Computed values

Formula	Symmetry	Case	observed	Functional	Remark	Result
tungsten disulfide	P-6m2	+1.5% isotropic strain within the (0001) plane	-	CHGNet 0.3.0+D3(BJ) (machine-learned potential)	-	strain energy per atom 5.656 meV per atom; mean in-plane normal stress in the tension-positive convention 3.227 GPa
ordered Al₀.₈Ga₀.₂N	I-4m2	-	-	PBEsol	-	bulk modulus K 199 GPa
Ag2Sn3PbAs6	P1	-	-	HSE06	-	mean atomic volume 28.3 A^3/atom
Ta₃Mn₂Ni	Cmmm	-	-	r²SCAN	-	mass density 13.86 g/cm^3; avg. NN distance rNN 2.633 Å; lattice parameter along the a axis 4.320 Å; lattice parameter b 12.89 Å; c-axis length 3.062 Å; ⟨d⟩ from the Mn site to its 14 NNs 2.817 Å
RbCeS₂	R-3m	sheared by +2.25% between the [11-20] and [0001] axes	-	r²SCAN	-	calculated band gap Eg 0.87 eV
SnSTe	Aem2	-	-	rev-vdW-DF2	-	mean atomic volume 27.2 A^3/atom
Al8P5Bi3	Amm2	-	-	r²SCAN	-	direction-averaged hole mass mh (harmonic mean) 0.283 m_0; polycrystalline shear modulus in the Voigt-Reuss-Hill approximation 38.98 GPa; aggregate Young's modulus Y (VRH) 98.43 GPa; Poisson's ratio νH in the Hill approximation 0.263; speed of sound (longitudinal, polycrystalline) 5.331 km/s
TiC	P-6m2	-	TiC (Fm-3m): volume 10.13 Å³/atom (diffraction)	MACE-MPA-0 (machine-learned potential)	-	mean atomic volume 10.7 A^3/atom
Ba₆Bi₃O₂	I4/mmm	-	-	BEEF-vdW	-	calculated band gap Eg 0.00 eV
CsNaCd₂Sb₂	P-3m1	-3% uniaxial deformation along [1-100]	-	HSE06	-	calculated direct band gap 0.563 eV
Cs2SI2Br4	I4/mmm	-	-	PET-MAD-S 1.6 (machine-learned potential)	without LO-TO splitting	top zone-centre optical mode 283 cm^-1
MnFe₄Pt₂Ni	Pm	-	-	MACE-MPA-0 (machine-learned potential)	-	aggregate shear-wave velocity VS 2.568 km/s; ΘD (elastic) 363.1 K
SrZrP₂O₈	P-3m1	-	-	BEEF-vdW	-	mean atomic volume 14.6 A^3/atom
SrBaNb2O6	P4/mmm	-	-	SevenNet-l3i5 (machine-learned potential)	-	mean atomic volume 14.0 A^3/atom
lanthanum disilicate	C2/m	under 10 GPa pressure	-	G0W0+BSE	doubtful	exciton binding energy (lowest direct state) 0.821 eV
V₈CrFe₃	C2/m	lattice parameters set to V₈CrW₃ values	-	PBEsol	-	density of states within about 0.4 eV of the Fermi energy 1.157 states/eV per atom; spin polarisation near the Fermi level 18.58 %; largest local magnetic moment (spin contribution) 1.467 μB
Ga₂SeTe₂	Imm2	uniaxial ε_[100] = +2.25%, ε⊥ = 0	-	PBEsol	-	electron effective mass 0.11 m_0
MnNb2O6	P42/mnm	-	-	HSE12	-	calculated band gap Eg 2.85 eV
Cu₂SnTe₃	Cc	Cc atomic arrangement	-	PET-OMat-S (machine-learned potential)	-	mean atomic volume 29.4 A^3/atom
In₅B₂N₅P₂	R3m	-	-	rev-vdW-DF2	-	mean atomic volume 14.4 A^3/atom
Sr2CN2H2	P-3m1	-	-	PBEsol	-	bulk modulus K 50 GPa
TiCoPtAl	Pmma	-	-	rSCAN	-	density of states within about 0.2 eV of the Fermi energy 0.609 states/eV per atom
WIrCoCu	F-43m	under 2 GPa pressure	-	HSE06	-	mean atomic volume 13.3 A^3/atom
TaAlGe	I4mm	-	-	PBEsol+SOC	-	formation energy per atom -0.15 eV atom⁻¹